First-principles data

RbSbSe₂ (space group C2/c) by HSE06 => calculated VBM–CBM gap 2.03 eV
Sr₄N₂IBr (space group R-3m) by r²SCAN+rVV10 => magnetic moment per atom 0.00 Bohr magnetons per atom
ErAuIn (space group P-62m) by r2SCAN => formation energy from the elements -0.86 eV atom⁻¹
Sr2CuO2F2 (space group Cmce) by r2SCAN => density ρ 5.17 g/cm^3, cohesion energy 5.01 eV atom⁻¹
RbIO₃ (space group R3m) by HSE06 => calculated minimum direct band gap 3.79 eV; vs measured: band gap 4.0 eV (powder)
Sn₂P₂S₆ (space group Cmc2₁) by HSE06 => calculated VBM–CBM gap 3.07 eV
CrPO₄ (space group Cmmm) by r²SCAN+U => magnetic moment per atom 0.00 Bohr magnetons per atom
SrZnOS (space group P6₃mc) by r²SCAN+rVV10 => formation energy from the elements -2.08 eV atom⁻¹
CdTe by r²SCAN+D3 => formation energy from the elements -0.53 eV atom⁻¹; vs measured: formation enthalpy -24.3 kcal/mol (298 K)
SrNiSi₃ (space group I4mm) by r2SCAN => volume 17.0 Å³ per atom
TiPoI8 (space group C2) by r²SCAN+rVV10 => density ρ 5.27 g/cm^3, cohesion energy 2.43 eV atom⁻¹
LiBO₂ (space group Pna2₁) by evGW0 from r²SCAN => evGW0 direct band gap 12.32 eV; vs measured: LiBO2 (P21/c): optical gap 7.56 eV (vacuum-UV transmission cutoff)
BaLaScHfO₆ (space group R3) by HSE06 => magnetic moment per atom 0.00 Bohr magnetons per atom
LiGaS₂ (space group I-42d) by r2SCAN => density ρ 2.93 g/cm^3, E_hull (compound itself excluded from the hull) -103 meV per atom, cohesion energy 3.77 eV atom⁻¹; vs measured: LiGaS2 (Pna21): density 2.94 g/cm³ (calculated X-ray density)
Fe5Co3 (space group Im-3m) by r2SCAN => formation energy from the elements -0.18 eV atom⁻¹
NaYSiS₄ (space group Ama2) by HSEsol => volume 21.0 Å³ per atom
Zn₂GaAlTe₄ (space group Ama2) by HSE06 => calculated VBM–CBM gap 2.41 eV
Cs2SrOsO6 (space group Fm-3m) by PBE => density ρ 6.11 g/cm^3, cohesion energy 4.71 eV atom⁻¹
KMoReO₆ (space group P4mm) by r2SCAN => magnetic moment per atom 0.00 Bohr magnetons per atom
ReCl₅ (space group C2/c) by HSE06 => calculated VBM–CBM gap 1.31 eV
InO(OH) (space group Pmn21) by r²SCAN+rVV10 => density ρ 6.18 g/cm^3, E_hull (compound itself excluded from the hull) -10 meV per atom, cohesion energy 4.30 eV atom⁻¹; vs measured: density 6.25 g/cm³ (X-ray density)
Eu₂ZnO₂Cl₄ (space group P-4m2) by the Hubbard-I limit (on PBEsol, with multiplets scaled to measurement) => energy to transfer an electron from the filled bands into the 4f shell 3.02 eV, lanthanide valence in the Hubbard-I approximation 3
K2GeF6 (space group P-3m1) by HSE06 => magnetic moment per atom 0.00 Bohr magnetons per atom
NbP₂O₇ (space group P2₁) by r2SCAN => formation energy from the elements -2.49 eV atom⁻¹